First-principles data

Calculations on Cd4Hg3S6Se in R3m with DFT-HSE06 (remark: doubtful) yield a computed largest energy gap near the Fermi level of 0.657 eV. Calculations on V_S^{×} (site 3 of 8) in Cd3Hg4ZnS8 in Pm (periodic cell with 32 atoms) with DFT-HSE06 yield a computed largest energy gap near the Fermi level of 1.699 eV and a computed HOMO-LUMO gap of 1.699 eV. With DFT-HSE06, we obtain for Cd_Ge in wurtzite-derived MgGeN2 (substitution level 1/8) a computed largest energy gap near the Fermi level of 2.376 eV, a computed HOMO-LUMO gap of 0.757 eV, a total spin moment ms of the cell of 2 Bohr magnetons and a maximum atom-resolved spin moment of 0.426 Bohr magnetons. Measurements on MgGeN2 (Pna21) find a band gap of 4.28 eV (film, optical transmittance). With r²SCAN0, we obtain for NaAg3TiSe4 in P-43m a computed largest energy gap near the Fermi level of 3.074 eV and a computed HOMO-LUMO gap of 3.074 eV. Calculations on V_Cl^{×} (site 1 of 2) in LiAg2BiCl6 in R3 (periodic cell with 30 atoms) with DFT-HSE06 yield a computed largest energy gap near the Fermi level of 1.276 eV, a computed HOMO-LUMO gap of 1.263 eV, a total spin moment ms of the cell of 1 Bohr magnetons and a maximum atom-resolved spin moment of 0.376 Bohr magnetons. With HSE06+D3(BJ), we obtain for a neutral S vacancy (site 2 of 4) in WMo2S6 in Cm (36-atom cell) a computed largest energy gap near the Fermi level of 0.974 eV and a computed HOMO-LUMO gap of 0.974 eV. Calculations on Ir_As in Cu3AsS4 in Pmn21 (substitution level 1/4) with r²SCANh+SOC yield a computed largest energy gap near the Fermi level of 0.827 eV and a computed HOMO-LUMO gap of 0.827 eV. When undoped Cu3AsS4 (Pmn21) is measured, the band gap is 1.24 eV. With HSE12, we obtain for SrLaAgSe3 in C2/m a computed largest energy gap near the Fermi level of 2.134 eV and a computed HOMO-LUMO gap of 2.134 eV.